1. magnesium indium telluride (No. 40): MACE-MPA-0 (machine-learned potential) Hill-averaged shear modulus GH 11.91 GPa, Young's modulus (Voigt–Reuss–Hill average) 30.71 GPa, polycrystalline Poisson's ratio ν (Hill average) 0.289, longitudinal sound velocity vl (polycrystalline) 2.856 km s⁻¹, transverse wave speed cT in a polycrystalline solid 1.555 km s⁻¹, Debye characteristic temperature from elastic data 155.2 K
2. orthorhombic SrCuO₂, -2.4% strain applied along the [001] axis: CHGNet 0.3.0 (machine-learned potential) ΔE vs. the undeformed cell 3.269 meV per atom, uniaxial stress σ (positive in tension) -3.067 GPa
3. ordered Sc₂S₀.₅Se₀.₅Te₂ (No. 8): HSE06+D3(BJ) (remark: doubtful) me* 0.53 mₑ
4. BaSeP₂O₈ (No. 12): MACE-MPA-0 (machine-learned potential) Hill-averaged shear modulus GH 36.00 GPa, Young's modulus (Voigt–Reuss–Hill average) 91.35 GPa, polycrystalline Poisson's ratio ν (Hill average) 0.269, longitudinal sound velocity vl (polycrystalline) 5.441 km s⁻¹, transverse wave speed cT in a polycrystalline solid 3.060 km s⁻¹, Debye characteristic temperature from elastic data 414.6 K
5. Ni-Pt-Al compound Ni₄PtAl₅ (No. 123): LDA (VWN) mean density of states in a window of roughly ±0.2 eV centred on EF 0.401 states/eV per atom
6. yttrium ruthenium boride YRu₃B₂ (No. 191): MS-B86bl mean atomic volume 13.1 Å³/atom; vs measured: volume = 13.13 Å³/atom (diffraction)
7. Ga-Cu-Ag compound GaCu₂Ag (No. 123), lattice parameters set to AuCu₂Ag values: HSE12s mean density of states in a window of roughly ±0.2 eV centred on EF 0.239 states/eV per atom, ⟨vF⟩ 13.12 10⁵ m/s, Hill-averaged shear modulus GH 20.75 GPa, Young's modulus (Voigt–Reuss–Hill average) 57.18 GPa, c11 107.4 GPa, c12 50.51 GPa
8. Ag-Au compound Ag₇Au₂ (No. 139): EAM (force field) min. optical phonon freq. at Γ (imag. as negative) 30.72 cm-1